Q: What does DFT-HSE06 give for Ag5In3 (Cmmm)?
A: The mean density of states in a window of roughly ±0.4 eV centred on EF is 0.272 states/eV per atom.

Q: What does DFT-r2SCAN give for a Vac_P^× center in magnesium beryllium phosphide (MgBe2P2) (P-3m1) (45-atom cell, μi = μi(pure element))?
A: The energy of formation is 4.2 eV.

Task: estimate the r2SCAN+rVV10 result for a Nb_Zr center in yttrium zirconium nitride (Y3Zr2N4) (P-3m1) (on 1 of 8 sublattice sites).
Answer: substitution energy 1.6 eV

Task: estimate the DFT-r2SCAN result for a Se_O center (next to 1 Fe and 1 Ti) in SrBiFeTiO6 (R3) (on 1 of 24 sublattice sites) (remark: not the ground state).
Answer: cell parameter a 5.990 angstrom, c lattice constant 14.52 angstrom, average distance from the dopant site to its 2 nearest neighbors 2.672 angstrom and relative variation of the volume per atom 11.18 %

Q: What does r2SCAN+rVV10 give for a neutral O vacancy (2-fold site) in alpha-FeSO4 (Cmcm) (36-atom cell)?
A: The net spin magnetization integrated over the cell is 24 μ_B and the largest local spin magnetic moment μ_spin is 3.551 μ_B.

Q: What does DFT-r2SCAN give for a (11-20)-oriented surface of RuPt intermetallic (R-3m) (slab thickness = 5.4 Å)?
A: The mean density of states in a window of roughly ±0.2 eV centred on EF is 1.570 states/eV per atom.

Task: estimate the DFT-r2SCAN result for Ti5In3 intermetallic (P63/mcm).
Answer: cell parameter a 8.059 angstrom and c lattice constant 5.441 angstrom

Q: What does LDA+U give for indium manganese fluoride (InMnF3) (C2/m) (remark: not the ground state)?
A: The average electron effective mass is 0.78 m_0.

Q: What does HSE03 give for a (0 1 0)-oriented Hf3Pt2PdZnIn2 surface (Amm2) (slab thickness = 19.3 Å)?
A: The E_vac − EF is 4.3 eV.

Q: What does HSE03 give for a Vac_O^× center in Ba3SiO (Imma) (cell size N_atoms = 30)?
A: The computed largest energy gap near the Fermi level is 0.257 eV and the computed HOMO-LUMO energy gap ΔEHL is 0.000 eV.
Experiment gives undoped Ba3SiO (orthorhombic inverse perovskite, Pnma) a band gap of 0.62 eV (ceramic, 300 K, diffuse reflectance).

Q: What does DFT-r2SCAN give for ordered Cd0.25Zn0.75Se (P-4m2)?
A: The computed largest energy gap near the Fermi level is 1.537 eV and the computed HOMO-LUMO energy gap ΔEHL is 1.537 eV.
When Cd0.25Zn0.75Se (alloy, F-43m) is measured, the band gap is 2.46 eV (film, 15 K, photoluminescence).

Task: estimate the vdW-DF-cx result for an In_Si center (4-fold site) in cobalt silicide (Co3Si7) (Im-3m) (on 1 of 28 sublattice sites) (remark: doubtful: it includes the strain energy of another functional's geometry).
Answer: substitution energy 0.9 eV

Task: estimate the BEEF-vdW result for a (11-20) surface slab of LaAg2Zn intermetallic (around 11 Å in thickness, indices relative to the ordered structure's axes, outermost Ag exchanged for Cu).
Answer: mean density of states in a window of roughly ±0.2 eV centred on EF 0.792 states/eV per atom

Q: What does DFT-r2SCAN give for a (10-10)-oriented ordered Sn0.25Si0.25Ge0.5 surface (P-3m1) (H-terminated 7.1 Å slab)?
A: The nucleus-to-nucleus film thickness excluding hydrogen atoms is 6.038 angstrom and the shortest distance between non-H atoms is 2.337 angstrom.

Task: estimate the DFT-HSE06 result for a vanadium atom occupying an aluminum lattice site (next to 6 Al and 6 Co) in Co2Al5 intermetallic (P63/mmc) (on 1 of 20 sublattice sites).
Answer: substitution energy 0.8 eV

Task: estimate the DFT (LDA) result for Hf3TiIn intermetallic (Cmcm) (remark: doubtful: it includes the strain energy of another functional's geometry).
Answer: E_f -0.1 eV per atom